Compound  Space group  Method  Volume per atom [A^3/atom]  measured
Hf$_{3}$O$_{3}$N$_{2}$  Cmcm, No. 63  r²SCAN  13.9  -
scheelite-type PrAsO$_{4}$  -  r²SCAN  13.0  -
Li$_{7}$BiO$_{6}$ (lithium bismuth oxide)  R3, No. 146  r2SCANh  9.7  -
CdIn4Sb4S  R3m  r²SCAN  33.4  -
YbCuW2O8  P2/c  HSE  12.3  volume = 12.07 Å³/atom (diffraction)
LaAuO$_{3}$ (lanthanum gold oxide)  Pbcm, No. 57  r²SCAN  15.1  volume = 15.02 Å³/atom (diffraction)
SnSi$_{2}$O$_{6}$  C2/c, No. 15  r²SCAN  12.5  -
SrCuSF  P4/nmm, No. 129  r2SCAN+rVV10  16.5  volume = 16.94 Å³/atom (diffraction)
Ti-Al compound Ti$_{7}$Al$_{6}$  R-3m, No. 166  r²SCAN  16.4  -
Cu2GeTe2S  Imm2  r²SCAN  23.8  -
Sr$_{4}$Cu$_{3}$Mn$_{2}$O$_{4}$Se$_{4}$  Ibam, No. 72  r²SCAN  17.3  -
Cu$_{2}$BeSnTe$_{4}$ (copper beryllium tin telluride)  I-4, No. 82  HSE06+D3  25.7  -
La-Rh compound La$_{7}$Rh$_{5}$  C2/m, No. 12  r²SCAN  27.7  -
Co-Pt compound Co$_{24}$Pt$_{5}$  I-43m, No. 217  GGA-PBEsol  11.3  -
BiScO$_{3}$ (bismuth scandium oxide)  R3c, No. 161  HSE  13.9  BiScO3 (C2): volume = 13.73 Å³/atom (diffraction)
PrIrSb (praseodymium iridium antimonide)  Pnma, No. 62  r²SCAN  22.8  -
WS$_{2}$ (tungsten sulfide)  R3m, No. 160  HSE06+D3  16.7  volume = 17.74 Å³/atom (diffraction)
HgTl$_{5}$Te$_{2}$ (mercury thallium telluride)  I4/mcm, No. 140  r²SCAN  32.7  -
AlCrO$_{3}$ (aluminum chromium oxide)  R-3, No. 148  r²SCAN  9.1  -
Sm6NpO12  R-3  r²SCAN  15.0  -
SiTeSe  P2$_{1}$/c, No. 14  r2SCAN+D4  31.2  -
TlAg$_{4}$Se$_{3}$ (thallium silver selenide)  P4/mmm, No. 123  r2SCAN+rVV10  23.0  -
Rb$_{3}$DyV$_{2}$O$_{8}$ (rubidium dysprosium vanadium oxide)  P-3m1, No. 164  r²SCAN  17.4  -
Li$_{3}$HoSb$_{2}$ (lithium holmium antimonide)  P-3m1, No. 164  optB86b-vdW  20.7  -
Sr2RuNbO6  I4/m  r²SCAN  12.6  -
CuGa$_{2}$AsS$_{2}$  I-4m2, No. 119  r²SCAN  20.0  -
Ta-Nb-W compound Ta$_{4}$Nb$_{4}$W  I4/mmm, No. 139  r²SCAN  17.7  -
CdSe  P63mc  r²SCAN  28.8  -
Ba$_{3}$Lu$_{2}$O$_{7}$ (barium lutetium oxide)  I4/mmm, No. 139  r²SCAN  16.7  -
Pr$_{3}$PS$_{2}$  Immm, No. 71  r²SCAN  25.2  -
cavoite (CaV$_{3}$O$_{7}$)  -  r2SCAN+U  13.0  volume = 13.00 Å³/atom (200 K, diffraction)
Pt$_{2}$Se$_{3}$ (platinum selenide)  R-3m, No. 166  optB86b-vdW  20.2  -